First-principles data

PBEsol predicts that Ni substituting for Pt (next to 12 Pt) in Pt7Cu (Fm-3m) (1 in 28) has a density of states N(E) averaged over approximately EF ± 0.4 eV of 1.177 states/eV per atom.
HISS gives a neutral vacancy on the Al sublattice in Al2MoTi3 (P-3m1) (54-site supercell) a density of states N(E) averaged over approximately EF ± 0.4 eV of 0.352 states/eV per atom.
r2SCAN predicts that a neutral vacancy on the Pd sublattice (9-fold site) in PdScY (P31m) (27-site supercell) has a density of states N(E) averaged over approximately EF ± 0.4 eV of 1.087 states/eV per atom.
r2SCAN gives Al replacing Rh in Rh2CaBa3O9 (P-3m1) (1 out of 4) a density of states N(E) averaged over approximately EF ± 0.4 eV of 0.308 states/eV per atom, a spin polarization near the Fermi level of -79.02 %, a total magnetization of the cell of 8 Bohr magnetons and a largest atomic spin magnetic moment of 1.257 Bohr magnetons.
vdW-DF3-opt1 predicts that Ag replacing Al in 211 MAX phase AlNb2C (25% Ag-doped) has a density of states N(E) averaged over approximately EF ± 0.4 eV of 0.418 states/eV per atom.
N12 gives B20-type manganese monogermanide a density of states N(E) averaged over approximately EF ± 0.4 eV of 0.875 states/eV per atom, a spin polarization near the Fermi level of -9.49 % and a largest atomic spin magnetic moment of 1.589 Bohr magnetons. In the lab, it shows an ordered moment of 1.83 μB (B20 cubic, for Mn, 10 K, neutron powder diffraction).
PBEsol gives a neutral Mg vacancy in MgZr2Mo (P4/mmm) (32-atom cell) a density of states N(E) averaged over approximately EF ± 0.4 eV of 0.939 states/eV per atom.
PBEsol predicts that Sn replacing Ge (next to 3 Hf and 6 Ru) in RuHfGe (Cc) (1 out of 12) has a density of states N(E) averaged over approximately EF ± 0.4 eV of 0.383 states/eV per atom.
HSE06 predicts that Sc replacing Ni in NiLaO3 (R-3c) (1 out of 8) (remark: doubtful: the cell isn't fully relaxed) has a density of states N(E) averaged over approximately EF ± 0.4 eV of 0.085 states/eV per atom, a spin polarization near the Fermi level of 100 %, a total magnetization of the cell of 7 Bohr magnetons and a largest atomic spin magnetic moment of 1.544 Bohr magnetons.
r²SCAN+SOC gives a neutral As vacancy (site 1 of 2) in Nb8As3P5 (Cmm2) (32-atom cell) a density of states N(E) averaged over approximately EF ± 0.4 eV of 0.344 states/eV per atom.
PBEsol gives TiW2Si2C5 (R3m) a density of states N(E) averaged over approximately EF ± 0.4 eV of 0.399 states/eV per atom.
r²SCAN+SOC predicts that Ag replacing In in InPdMg5 (P4/mmm) (1 out of 4) has a density of states N(E) averaged over approximately EF ± 0.4 eV of 0.359 states/eV per atom.